Simulation summary

compound; space group; case; functional; remark; result; lab value
TiO2-II; Pbcn; +2.4% biaxial strain in the (010) plane, other dimensions held; GFN1-xTB (tight binding); -; "elastic strain energy 11.15 meV/atom; average in-plane stress (tensile positive) 7.650 GPa"; -
GeGa₄Te₇; P-3m1, no. 164; -; PBEsol; -; computed bandgap 0.00 eV; -
KMnSiO₄; P1, no. 1; -; PBE+U; -; formation energy per atom -2.52 eV atom⁻¹; -
ReAg₂Cl₆; R-3, no. 148; biaxial ε_∥ = -0.8%, (0001) plane; rev-vdW-DF2; -; "cell length a 6.457 Å; lattice parameter c 16.86 Å; density 5.030 g/cm^3; mean nearest-neighbor separation 2.407 Å; smallest first-neighbour distance of rhenium 2.369 Å; d_max from Re to its first coordination shell 2.369 Å"; unstrained ReAg2Cl6 (R-3): a = 6.573, c = 16.731 Å (293 K, diffraction)
Rb2PdC2; P-3m1; -; PBEsol; -; wavenumber of the lowest-lying optical phonon at the Brillouin zone centre (negative if imaginary) 37.71 cm-1; -
AuGaGeSe₄; I-4, no. 82; strained +6.75% in shear between [001] and [100]; PBE; -; "elastic strain energy 8.720 meV/atom; shear component of the stress tensor 1.609 GPa"; -
Sc2InGaAl2N6; P1; -; SCAN; -; hole effective mass (harmonic mean over directions) 0.654 m0; -
Li4GeCO6; C2; at 8 GPa; r2SCAN; doubtful; cell length a 9.265 Å; -
HfTaGeO₆; Imm2, no. 44; -; r2SCAN; -; "cell length a 3.518 Å; b lattice parameter 4.988 Å; lattice parameter c 10.49 Å; density 9.528 g/cm^3; mean nearest-neighbor separation 2.097 Å; smallest first-neighbour distance of oxygen 2.044 Å"; -
AuSbTeSe; R3m, no. 160; -; PBEsol; -; D(E) averaged from about 0.2 eV below to about 0.2 eV above E_F 0.332 states/eV per atom; -
BiRuO3; R3c; -1.2% uniaxial strain along [0001]; PBEsol; -; "D(E) averaged from about 0.2 eV below to about 0.2 eV above E_F 0.600 states/eV per atom; elastic strain energy 1.017 meV/atom; stress along the uniaxial loading direction (positive for tension) -2.127 GPa"; -
TlAlSSe; R3m, no. 160; -; PBEsol; -; volume per atom 21.8 A^3/atom; -
Ti₂SSe₃; -; sheet, uniaxial strain of -1.5% in the sheet plane, transverse to the shortest primitive vector; LDA; -; WF 5.57 eV; -
Ca₂Mn₂N; P4/mmm, no. 123; -; PBE; -; "density 3.531 g/cm^3; mean nearest-neighbor separation 2.391 Å; cell length a 5.062 Å; lattice parameter c 3.745 Å; average distance from the Ca site to its 2 nearest neighbors 2.531 Å"; -
GaInSe₃; -; sheet; PBE; doubtful: the gap is so narrow that the bands may be crossed or inverted; computed bandgap 0.14 eV; -
Sb₂SSeTe; R3m, no. 160; biaxial ε_∥ = -0.75%, (0001) plane; r²SCAN+D3(BJ); -; computed smallest valence-to-conduction band gap at the same k-point 0.669 eV; -
MnPS₃; C2/m, no. 12; biaxial ε_∥ = +2%, (001) plane; rev-vdW-DF2; -; net magnetic moment μ 0.00 Bohr magnetons per atom; -
Pb₆W₂O₁₀Br₃Cl; Amm2, no. 38; ε_[001] = +1%, uniaxial; PBE; -; "d_max from W to its first coordination shell 1.939 Å; mean transverse normal strain -0.236 %"; -
Ti₂WAl₉; P4/mmm, no. 123; -; PET-OMat-S (machine-learned potential); -; formation energy per atom -0.23 eV atom⁻¹; -
Pb₂GaNbO₆; P4/mmm, no. 123; -; PET-MAD-S 1.6 (machine-learned potential); -; volume per atom 12.6 A^3/atom; -
ilmenite TiFeO₃; R-3, no. 148; biaxial ε_∥ = -1.2%, (0001) plane; PBE; -; "D(E) averaged from about 0.2 eV below to about 0.2 eV above E_F 0.451 states/eV per atom; spin polarization ratio near the Fermi energy -100 %; largest single-site spin moment (m_max) 3.563 Bohr magnetons; elastic strain energy 3.508 meV/atom; average in-plane stress (tensile positive) -4.223 GPa"; unstrained TiFeO3 (R-3): ordered moment = 4 μB (for Fe, approximate, neutron diffraction)
BaPbRu₂O₆; P4/mmm, no. 123; -; PBEsol; -; spin polarization ratio near the Fermi energy 3.63 %; -
Sr₂MnO₃Cl; P4/nmm, no. 129; ferromagnetic order; PBEsol; -; volume per atom 15.3 A^3/atom; Sr2MnO3Cl (P4/nmm): volume = 15.54 Å³/atom (diffraction)
ZrTaSi; Pnma; -; PBEsol; -; D(E) averaged from about 0.4 eV below to about 0.4 eV above E_F 0.550 states/eV per atom; -
Sn₂GeSi₇; R3m, no. 160; -; r2SCAN; -; D(E) averaged from about 0.2 eV below to about 0.2 eV above E_F 0.057 states/eV per atom; -
SnO; Cmce, no. 64; -; LDA; -; computed smallest valence-to-conduction band gap at the same k-point 1.603 eV; SnO (P4/nmm): smallest direct gap = 2.5 eV
Y₂Co₈GaAl; Cmmm, no. 65; -; PBE; -; "D(E) averaged from about 0.4 eV below to about 0.4 eV above E_F 1.325 states/eV per atom; spin polarization ratio near the Fermi energy -57.14 %; largest single-site spin moment (m_max) 1.165 Bohr magnetons"; -
Li₄CaMgSi₂; R3m, no. 160; biaxial ε_∥ = -2%, (0001) plane; PET-OMat-S (machine-learned potential); -; volume per atom 18.6 A^3/atom; -
RuNiAl4; R-3m; on the lattice of RuNiSi4; PBEsol; -; D(E) averaged from about 0.2 eV below to about 0.2 eV above E_F 0.501 states/eV per atom; -
Ni₂AgCu₃; Pm, no. 6; biaxial ε_∥ = -1.2%, (001) plane; PBEsol; -; "D(E) averaged from about 0.2 eV below to about 0.2 eV above E_F 0.616 states/eV per atom; elastic strain energy 3.984 meV/atom; average in-plane stress (tensile positive) -4.274 GPa"; -
NbC; P6₃/mmc, no. 194; -; PW91; -; "D(E) averaged from about 0.2 eV below to about 0.2 eV above E_F 0.460 states/eV per atom; average Fermi velocity 5.807 10⁵ m/s"; -
PbSrSn₂O₆; Fm-3m, no. 225; -; PBE; -; computed smallest valence-to-conduction band gap at the same k-point 1.154 eV; -